Calculated properties

We ran r²SCAN on tetragonal ZnSrBa₂ (P4/mmm) and found that its electrical resistivity at 300 K is 51 μΩ cm.
When triclinic nickel trialuminide (P1̄) is calculated with optB86b-vdW, the density of states within about 0.4 eV of the Fermi energy is 0.456 states/eV per atom.
We ran PBEsol on WMoSiGe3 (Cm) (-1% uniaxial strain along [100]) and found that its computed E_g is 0.0 eV.
We ran LDA on cubic GaCo₂Fe (Fm3̄m) and found that its enthalpy of formation is -0.2 eV atom⁻¹. Experiment gives it a formation enthalpy of -103.2 kJ/mol (powder, 298 K, high-temperature direct synthesis calorimetry).